{"compound": "MnFe3Se4F4", "space_group": "P3m1", "method": "HSE06", "computed band gap [eV]": 0.0}
{"compound": "Pb4SnS5", "space_group": "C2/m", "system": "(100) surface, 12.0 Å film", "method": "HSE06", "computed band gap [eV]": 1.5, "expt.": "bulk Pb0.8Sn0.2S (alloy, Pnma): band gap = 1.22 eV (295 K, diffuse reflectance)"}